Simulation summary

[DFT-r2SCAN] tin carbide (SnC) in P3m1, no. 156, +2.4% biaxial strain in the (0001) plane: a-axis lattice constant = 3.653 Å, unit-cell parameter c = 28.92 Å, density ρ = 6.495 g/cm3, ⟨dNN⟩ = 2.194 Å, shortest Sn nearest-neighbour distance = 2.192 Å, longest Sn–X distance (X = first-shell neighbor) = 2.223 Å
[AM05] TaNbRh2Pt2Zn2 in C222: electronic DOS in a window of about ±0.2 eV centered on the Fermi energy = 0.374 states/eV per atom
[DFT-PBEsol] CsPdO6Br in P312, no. 149: cell volume per atom = 16.3 Å³ per atom
[r2SCAN-L] Si5GeSn4 in R3m, no. 160: electronic DOS in a window of about ±0.2 eV centered on the Fermi energy = 0.026 states/eV per atom
[DFT-HSE06] Cd3ZnO4 in P-43m, no. 215, -0.5% biaxial strain in the (110) plane: cell volume per atom = 15.0 Å³ per atom
[DFT-PBEsol] SrRh2Zn in R-3m, no. 166: ρ0λ averaged over transport directions = 23.69 10⁻¹⁶ Ω m², ρλ figure of merit for basal-plane transport = 16.49 10⁻¹⁶ Ω m², ρ0 × λ (∥ c) = 187.1 10⁻¹⁶ Ω m², Hill-averaged Poisson ratio = 0.324
[MACE-MPA-0 (machine-learned potential)] Sr2AuO2I in R-3m, no. 166: c44 = 11.12 GPa, Hill-averaged Poisson ratio = 0.336, polycrystalline P-wave velocity = 3.223 km s⁻¹, transverse elastic wave velocity in the polycrystal = 1.603 km s⁻¹, elastic Debye temperature θD = 181.7 K
[rigid-ion Morse (force field)] Gd2Si2O7 in C2/m: cell volume per atom = 13.6 Å³ per atom; vs measured: Gd2Si2O7 (P-1): volume = 12.29 Å³/atom (diffraction)